[MACE-MPA-0 (machine-learned potential)] HfVO4 (space group Pmn2_1, No. 31) (remark: without LO-TO splitting): highest phonon wavenumber at q = 0 (without LO–TO splitting) = 736 1/cm
[PET-MAD-S 1.6 (machine-learned potential)] MgGeN2 (space group P3m1, No. 156), +1% isotropic strain within the (0001) plane (remark: without LO-TO splitting): highest phonon wavenumber at q = 0 (without LO–TO splitting) = 839 1/cm
[PBEsol] fluorite ThO2, +2% isotropic strain within the (001) plane (remark: without LO-TO splitting): highest phonon wavenumber at q = 0 (without LO–TO splitting) = 461 1/cm; vs expt.: unstrained ThO2 (Fm-3m): highest zone-centre phonon 465.7 cm⁻¹ (Raman)
[rVV10] SnCdSeTe (space group R3m, No. 160), in the unit cell of SnGeSeTe (remark: without LO-TO splitting): highest phonon wavenumber at q = 0 (without LO–TO splitting) = 133 1/cm
[LDA] SiGe (space group P-6m2, No. 187), -1.5% isotropic strain within the (10-10) plane (remark: without LO-TO splitting): highest phonon wavenumber at q = 0 (without LO–TO splitting) = 491 1/cm; vs expt.: Si0.5Ge0.5 (diamond-type random alloy, Fd-3m): highest zone-centre phonon 490 cm⁻¹ (film, 300 K, Raman scattering)
[PBE] GaInAsSb (space group Pmm2), -1% uniaxial strain along [010] (remark: without LO-TO splitting): highest phonon wavenumber at q = 0 (without LO–TO splitting) = 213 1/cm
[MACE-MPA-0 (machine-learned potential)] VTa2C3 (space group P-3m1, No. 164) (remark: without LO-TO splitting): highest phonon wavenumber at q = 0 (without LO–TO splitting) = 695 1/cm
[r2SCAN] Al2PAs (space group P3m1, No. 156), [11-20] axis strained by +1.5%, remaining dimensions unchanged (remark: without LO-TO splitting): highest phonon wavenumber at q = 0 (without LO–TO splitting) = 463 1/cm
[PET-MAD-S 1.6 (machine-learned potential)] KIn2Ga (space group F-43m, No. 216) (remark: without LO-TO splitting): highest phonon wavenumber at q = 0 (without LO–TO splitting) = 172 1/cm
[PBE] Ta2Ag (space group I4/mcm, No. 140) (remark: without LO-TO splitting): highest phonon wavenumber at q = 0 (without LO–TO splitting) = 315 1/cm
[MACE-MPA-0 (machine-learned potential)] MnFeSi4 (space group I422, No. 97) (remark: without LO-TO splitting): highest phonon wavenumber at q = 0 (without LO–TO splitting) = 340 1/cm
[PW91] Bi2Te3, nanosheet, ε_biax = +1% in plane (remark: without LO-TO splitting): highest phonon wavenumber at q = 0 (without LO–TO splitting) = 138 1/cm
[Tersoff (force field)] 3C-SiC (space group F-43m), +1% uniaxial strain along [001] (remark: without LO-TO splitting): highest phonon wavenumber at q = 0 (without LO–TO splitting) = 990 1/cm; vs expt.: unstrained SiC (3C (zinc blende), F-43m): highest zone-centre phonon 797.5 cm⁻¹ (292 K, FTIR reflectance)
[revPBE] RbInZr2O6 (space group I-42m, No. 121), P = 4 GPa (remark: without LO-TO splitting): highest phonon wavenumber at q = 0 (without LO–TO splitting) = 761 1/cm
[PET-OMat-S (machine-learned potential)] Ta4Si3Ge (space group Pmmm, No. 47) (remark: without LO-TO splitting): highest phonon wavenumber at q = 0 (without LO–TO splitting) = 380 1/cm
[r2SCAN] WC-type NbN (space group P-6m2, No. 187) (remark: without LO-TO splitting): highest phonon wavenumber at q = 0 (without LO–TO splitting) = 534 1/cm
[PET-MAD-S 1.6 (machine-learned potential)] Pb2MgF6 (space group P-3m1, No. 164) (remark: without LO-TO splitting): highest phonon wavenumber at q = 0 (without LO–TO splitting) = 534 1/cm
[MACE-MPA-0 (machine-learned potential)] BaCaZr2O6 (space group I-42m, No. 121) (remark: without LO-TO splitting): highest phonon wavenumber at q = 0 (without LO–TO splitting) = 745 1/cm
[PET-MAD-S 1.6 (machine-learned potential)] Na2CdGe (space group F-43m, No. 216) (remark: without LO-TO splitting): highest phonon wavenumber at q = 0 (without LO–TO splitting) = 194 1/cm
[PBE] CaF2 (space group Fm-3m), +1.5% uniaxial strain along [110], other dimensions held (remark: without LO-TO splitting): highest phonon wavenumber at q = 0 (without LO–TO splitting) = 311 1/cm; vs expt.: unstrained CaF2 (fluorite, Fm-3m): highest zone-centre phonon 320 cm⁻¹ (Raman spectroscopy)
[PBEsol] CsCl-type RuSi (space group Pm-3m), +1% biaxial strain in the (001) plane (remark: without LO-TO splitting): highest phonon wavenumber at q = 0 (without LO–TO splitting) = 229 1/cm
[PET-OMat-S (machine-learned potential)] Sn2CGe (space group P3m1) (remark: without LO-TO splitting): highest phonon wavenumber at q = 0 (without LO–TO splitting) = 484 1/cm
[LDA] ZrSiS (space group P4/nmm, No. 129), -1% isotropic strain within the (001) plane (remark: without LO-TO splitting): highest phonon wavenumber at q = 0 (without LO–TO splitting) = 392 1/cm; vs expt.: unstrained ZrSiS (tetragonal PbFCl-type, P4/nmm): highest zone-centre phonon 347 cm⁻¹ (single crystal, 300 K, Raman spectroscopy)
[PET-OMAD-S (machine-learned potential)] GaAlAsSb (space group P3m1, No. 156), +1% isotropic strain within the (0001) plane (remark: without LO-TO splitting): highest phonon wavenumber at q = 0 (without LO–TO splitting) = 311 1/cm